Computed values

HSEsol gives Y3Pd2In3 [P-62m, hexagonal] (-2.4% equibiaxial strain in (0001)) a mean in-plane normal stress in the tension-positive convention of -3.769 GPa.
LDA gives BaSrPb2S4 [P2/m] a V/N of 26.8 A^3/atom.
HLE16 gives Li2HgSiSe3Te [Cc, monoclinic] a hole eff. mass (directional harmonic avg.) of 0.996 m₀.
PBEsol predicts that BaPbPCl [R3m, rhombohedral] has a static ε_r of 12.3.
r²SCAN predicts that Sr5B3O9F [Cm, monoclinic] (at the lattice parameters of Ca5B3O9F) has a ⟨d_NN⟩ of 1.685 angstrom and an average Sr-site bond length (6 nearest neighbors) of 2.402 angstrom.
PBEsol predicts that ScPt2Co [P4/mmm, tetragonal] has an E_f of -0.76 eV atom⁻¹.
rVV10 predicts that C17H13F3O5S [P-1, triclinic] (under 1 GPa) has a length of lattice vector b of 9.119 angstrom, a lattice constant c of 10.96 angstrom, a volumetric mass density of 1.735 g/cm^3, a ⟨d_NN⟩ of 1.221 angstrom, a shortest O nearest-neighbour distance of 1.366 angstrom and a distance from oxygen to the furthest atom in its first coordination sphere of 1.607 angstrom.
PBEsol gives RhGe2 [Fm-3m, cubic] a density of states N(E) averaged over approximately E_F ± 0.2 eV of 0.412 states/eV per atom, an average Fermi velocity of 7.473 10⁵ m/s, a Voigt–Reuss–Hill shear modulus of 18.56 GPa, an isotropic Young's modulus in the Voigt–Reuss–Hill (VRH) scheme of 53.33 GPa, a C11 of 162.0 GPa and a C12 of 130.0 GPa.
r2SCAN+D4 gives CsNaInBi [R3m, rhombohedral] a V/N of 41.5 A^3/atom.
r²SCAN gives ScPt2Hg [P4/mmm, tetragonal] (remark: doubtful: two programs disagree under PBEsol) a refractive index at 193 nm of 1.089.
OFR2 predicts that NiSc [Pm-3m] has a density of states N(E) averaged over approximately E_F ± 0.2 eV of 0.638 states/eV per atom and an average Fermi velocity of 6.290 10⁵ m/s.
r²SCAN gives Cd3Hg2Se4Te [Imm2] an E_f of -0.51 eV atom⁻¹.
r²SCAN gives Ba2Ca2AsBiS [I4mm, tetragonal] a calculated minimum vertical band gap of 0.804 eV.
Experiment gives SO2 (Aea2) a volume of 18.45 Å³/atom (143 K, diffraction). vdW-DF3-opt2 gives sulfur dioxide [Aea2, orthorhombic] a V/N of 17.2 A^3/atom.
WC gives VAu7 [I4/mmm, tetragonal] a net magnetization of 0.33 μB/atom.
PBEsol predicts that Ge3Si4C5 [P3m1] has a density of states N(E) averaged over approximately E_F ± 0.4 eV of 0.191 states/eV per atom.